First-principles data

We ran HSE06@PBE on wolframite TaInO₄ (shear strain of +2.25% between the [100] and [010] directions) and found that its calculated band gap is 5.45 eV.
We ran HISS on Cu₇Au₃ (space group No. 12) (-1.2% [100] uniaxial strain) and found that its calculated band gap is 0.00 eV.
When HgI2 (P42/nmc) is measured, the band gap is 2.13 eV. We ran optB88-vdW on HgI₂ (space group No. 166) and found that its calculated band gap is 1.29 eV.
We ran LDA+SOC on NpB₁₂ (space group No. 225) and found that its calculated band gap is 0.00 eV.
When HfAgCuRb₂Te₄ (space group No. 21) (at a pressure of 4 GPa) is calculated with DFT-PBEsol, the calculated band gap is 0.91 eV.
We ran hybrid DFT (HSE06) on Ta2TiGe3C6 (space group P3m1) (on the lattice of Ta2TiSi3C6) and found that its calculated band gap is 0.00 eV.
We ran GW (G0W0 from HSE06) on ordered AuAl₀.₂₅Ga₀.₇₅O₂ (space group No. 1) and found that its calculated band gap is 1.60 eV.
When L12 Pd₃V is calculated with DFT (r2SCAN), the calculated band gap is 0.00 eV.
We ran HSE12 on CuAgBaSb₂ (space group No. 129) and found that its calculated band gap is 0.00 eV.
We ran hybrid DFT (HSE06) on Al₄CuAg (space group No. 12) and found that its calculated band gap is 0.00 eV.
We ran LMBJ on In₂ScYN₄ (space group No. 119) (fixed YScGa₂N₄ cell) and found that its calculated band gap is 2.31 eV.
When unstrained NbBiO4 (P-1) is measured, the band gap is 3.36 eV (powder, diffuse reflectance). When beta-NbBiO₄ (-1% isotropic strain within the (010) plane) is calculated with hybrid DFT (HSE06), the calculated band gap is 3.68 eV.